Computed values

4H-Ge (space group P6<sub>3</sub>/mmc, no. 194), -1% (0001) biaxial strain by PBEsol (remark: without LO-TO splitting) -> highest optical phonon frequency at Γ 293 cm^-1 [measured: unstrained Ge (diamond cubic, Fd-3m): highest zone-centre phonon 300.5 cm⁻¹ (300 K, micro-Raman spectroscopy)]
ThP<sub>2</sub>C (space group R-3m, no. 166), at the lattice parameters of ThB<sub>2</sub>C by MACE-MPA-0 (machine-learned potential) -> lowest zone-center optical phonon frequency (negative if imaginary) -467.8 cm^-1
Zr10CrSb5 (space group I422) by PBE -> heat of formation -0.59 eV per atom
CSiO4 (space group F-43m) by MACE-MPA-0+D3(BJ) (machine-learned potential) -> heat of formation -1.84 eV per atom
GeSi<sub>7</sub> (space group I-42m, no. 121), at the lattice parameters of SnSi<sub>7</sub> by PET-MAD-S 1.6 (machine-learned potential) -> K<sub>0</sub> 66 GPa
WAl (space group Cmme, no. 67) by PET-OMat-S (machine-learned potential) -> cell volume per atom 15.9 A^3/atom
Cd<sub>3</sub>Be<sub>3</sub>S<sub>5</sub>Se (space group P3m1, no. 156), uniaxial [0001] strain of -1% by PBEsol+D3 -> calculated band gap 1.63 eV
In<sub>2</sub>PSb (space group P3m1, no. 156) by PBE+D3 -> K<sub>0</sub> 47 GPa